Simulation summary

compound, space group, method, rigidity modulus [GPa], E [GPa], negative ratio of transverse to axial strain, volumetric mass density [g/cm3], bulk modulus [GPa], A^U, experiment
CaLaSi2, Cmcm, r2SCAN meta-GGA, 41.6, 101, 0.21, 3.93, 53.6, 0.87, -
Li₂ReO₃, "R3̄c, no. 167", r2SCAN meta-GGA, 111, 275, 0.23, 7.83, 172, 0.39, -
alpha-GeTe, -, r2SCAN+rVV10, 28.6, 68.3, 0.19, 6.12, 33.7, 2.5, "shear modulus = 20 GPa (resonant ultrasound spectroscopy at room temperature), Young's modulus = 50.9 GPa (resonant ultrasound spectroscopy at room temperature), Poisson's ratio = 0.25 (rhombohedral, ceramic, 300 K, derived from ultrasonic sound velocities), density = 6.2 g/cm³, bulk modulus = 49.9 GPa"
SrPd2Ag3, P6/mmm, r2SCAN meta-GGA, 37.2, 98.1, 0.32, 8.56, 88.5, 0.11, -
Y₂Ni₃Si₅, "Ibam, no. 72", r2SCAN meta-GGA, 83.5, 210, 0.26, 5.52, 143, 0.19, -
Pd₃AuAl₂, "P2₁/m, no. 11", r2SCAN meta-GGA, 58.9, 158, 0.34, 10.7, 169, 0.22, -
Ir, "P6₃/mmc, no. 194", r2SCAN meta-GGA, 209, 529, 0.27, 22.4, 378, 0.10, "Ir (Fm-3m): Young's modulus = 528 GPa, Poisson's ratio = 0.26; Ir (fcc, Fm-3m): shear modulus = 210 GPa, density = 22420 kg/m³ (290 K), bulk modulus = 360 GPa (300 K, MgO pressure medium, to 35 GPa, XRD compression)"
TmMgSn, "I4/mmm, no. 139", r2SCAN meta-GGA, 42.7, 105, 0.23, 7.00, 64.0, 0.63, -
SnSbF₅, "Cc, no. 9", r2SCAN meta-GGA, 9.8, 23.9, 0.22, 4.68, 12.1, 2.8, -
Li₃AuO₃, "P4₂/mnm, no. 136", r2SCAN meta-GGA, 35.4, 93.0, 0.31, 5.98, 82.2, 0.20, "density = 5.93 g/cm³ (powder, from unit cell)"
Ca₂Ni₂Ag, "Immm, no. 71", r2SCAN meta-GGA, 26.7, 70.8, 0.33, 5.19, 66.3, 0.96, -
GeSiS₃, "P2₁/c, no. 14", r2SCAN+rVV10, 13.7, 33.7, 0.23, 2.82, 17.9, 3.3, -